Simulation summary

compound & space group & case & method & remark & result & lab value \\
\hline
tin silicide (Sn$_{5}$Si$_{7}$) & P3m1 & - & SevenNet-l3i5 (machine-learned potential) & - & elastic modulus C$_{44}$ 23.98 GPa; Hill-averaged Poisson ratio 0.304; empirical Vickers hardness estimate 3.976 GPa; v$_{L}$ (polycrystal) 4.748 km s⁻¹; transverse sound velocity v$_{t}$ of the polycrystalline aggregate 2.521 km s⁻¹; θ$_{D}$ from the mean sound velocity 281.7 K & - \\
PbFe2SnO6 & P4/mmm & - & PET-OMat-S (machine-learned potential) & - & elastic modulus C$_{44}$ 73.89 GPa & - \\
ordered Cd$_{0.5}$Zn$_{0.5}$Se & P-4m2 & - & PBE & - & volume 26.4 Å³ per atom & - \\
GeSb2Te4 & - & sheet, -0.5% uniaxial strain in its plane, at right angles to a shortest lattice vector & r2SCAN & - & mean nearest-neighbour distance 2.964 Å; thickness t measured between outermost atomic centres 11.15 Å; minimum distance from Te to its nearest neighbors 2.808 Å; longest Te–X distance (X = first-shell neighbor) 3.324 Å; lateral strain ε$_{lat}$ (in-plane) 0.142 % & - \\
strontium titanium lead oxide (Sr$_{2}$TiPbO$_{6}$) & P4/mmm & - & PBE & without LO-TO splitting & highest-frequency Γ mode without LO–TO splitting 725 cm-1 & - \\
C54 RuAl$_{2}$ & - & +2% axial strain along [100] at fixed cross-section & PET-MAD-S 1.6 (machine-learned potential) & without LO-TO splitting & highest-frequency Γ mode without LO–TO splitting 451 cm-1 & - \\
Ta3Nb3Ge2 & R32 & - & PBEsol & - & DOS near E$_{F}$ (about ±0.2 eV) 1.216 states/eV per atom & - \\
Fe & Fm-3m & - & PBEsol & doubtful & bulk modulus K 300 GPa & Fe (Im-3m): bulk modulus 170 GPa (isothermal) \\
yttrium gallium phosphide (Y$_{2}$GaP$_{3}$) & P-6m2 & - & LDA & - & volume 20.2 Å³ per atom & - \\
WMoN2 & P63/mmc & - & PBEsol & - & formation energy per atom -0.49 eV per atom & - \\
gallium germanide (Ga$_{3}$Ge$_{2}$) & P4/mbm & - & rSCAN & doubtful: it includes the strain energy of another functional's geometry & formation energy per atom 0.29 eV per atom & - \\
ordered Ta$_{0.5}$Nb$_{0.5}$N & P-6 & - & r2SCAN & - & DOS near E$_{F}$ (about ±0.4 eV) 0.109 states/eV per atom & - \\
intermetallic Fe$_{9}$Pt$_{2}$Pd & P4/mmm & (100) biaxial strain, ε = +4.5% & PBE & - & volume 13.1 Å³ per atom & - \\
WPt & P4/mmm & -1.5% uniaxial strain along [110] & PBE & - & average transverse strain 0.593 % & - \\
vanadium tungsten niobium sulfide (VW$_{2}$NbS$_{8}$) & Pmm2 & (010) biaxial strain, ε = -0.75% & PBE+D3(BJ) & - & ΔE vs. the undeformed cell 1.715 meV/atom; mean in-plane normal stress in the tension-positive convention -1.981 GPa & - \\
NaPb3 & Pm-3m & - & r2SCAN & - & DOS near E$_{F}$ (about ±0.2 eV) 0.483 states/eV per atom; Voigt–Reuss–Hill shear modulus 12.61 GPa; Hill-averaged Young's modulus 34.02 GPa; elastic modulus C$_{11}$ 50.07 GPa; elastic modulus C$_{12}$ 31.12 GPa; elastic modulus C$_{44}$ 15.28 GPa & - \\
hcp In & - & - & r2SCAN & - & unit-cell parameter a 3.378 Å; length of lattice vector c 5.371 Å; density ρ 7.185 g cm⁻³; mean nearest-neighbour distance 3.319 Å & In (face-centred tetragonal, I4/mmm): density 7.31 g/cm³ (293 K) \\
tungsten oxide (WO$_{3}$) & Pm-3m & (001) biaxial strain, ε = -2% & AM05 & - & ΔE vs. the undeformed cell 26.39 meV/atom; mean in-plane normal stress in the tension-positive convention -15.64 GPa & - \\
ordered Hf$_{0.25}$Ti$_{0.75}$O$_{2}$ & P3m1 & - & HSEsol & - & theoretical VBM–CBM gap 4.90 eV & - \\
ordered Si$_{0.25}$Sn$_{0.25}$Ge$_{0.5}$O$_{2}$ & Cmmm & - & PBE & - & volume 10.1 Å³ per atom & - \\
ordered Mg$_{0.25}$Cd$_{0.125}$Zn$_{0.625}$O & Cm & - & r2SCAN & - & unit-cell parameter a 21.83 Å; cell parameter along the b axis 3.287 Å; length of lattice vector c 5.711 Å; density ρ 5.167 g cm⁻³; mean nearest-neighbour distance 1.982 Å; lattice angle β of the conventional cell 105.0 degrees & - \\
C15 TaCo2 & Fd-3m & - & LDA & - & net spin moment 0.15 μB/atom & - \\
LiBTe2 & P3m1 & - & LDA & - & density ρ 5.123 g cm⁻³; mean nearest-neighbour distance 2.304 Å; unit-cell parameter a 3.796 Å; length of lattice vector c 7.088 Å; average distance from the Te site to the atoms in its nearest-neighbour shell 2.323 Å & - \\
cobalt nickel silicide (Co$_{2}$NiSi$_{6}$) & P-3m1 & (0001) biaxial strain, ε = -1.5% & PBEsol & - & volume 12.3 Å³ per atom & - \\
InGaAlAs3 & Cm & - & PBEsol & - & density ρ 4.947 g cm⁻³; mean nearest-neighbour distance 2.478 Å; unit-cell parameter a 13.60 Å; cell parameter along the b axis 4.099 Å; length of lattice vector c 5.808 Å; lattice angle β of the conventional cell 115.2 degrees & - \\
θ-Ga$_{2}$Cu & - & - & LDA & - & volume 15.7 Å³ per atom & volume 15.59 Å³/atom (diffraction) \\
MoFeIn & I4mm & - & LAK & - & net spin moment 0.65 μB/atom & - \\
ordered W$_{0.5}$Mo$_{0.5}$SSe & P3m1 & +3.6% [11-20]/[0001] shear strain & PBE+D3(BJ) & - & theoretical VBM–CBM gap 0.59 eV & W0.5Mo0.5SSe (alloy, P63/mmc): optical gap 1.74 eV (nanostructure, UV-Vis absorbance) \\
NbRe & Cmmm & - & PET-OMat-S (machine-learned potential) & without LO-TO splitting & highest-frequency Γ mode without LO–TO splitting 229 cm-1 & - \\
niobium tungsten molybdenum germanide (NbWMo$_{2}$Ge$_{8}$) & Pmmm & - & PBE & - & formation energy per atom -0.11 eV per atom & - \\
intermetallic CoNi$_{2}$Cu & R3m & uniaxial strain ε = +1.2% along [11-20] & PBE & - & average transverse strain -0.350 % & - \\
manganese gallium nitride (Mn$_{3}$GaN) & Pm-3m & - & PBE & without LO-TO splitting & highest-frequency Γ mode without LO–TO splitting 573 cm-1 & - \\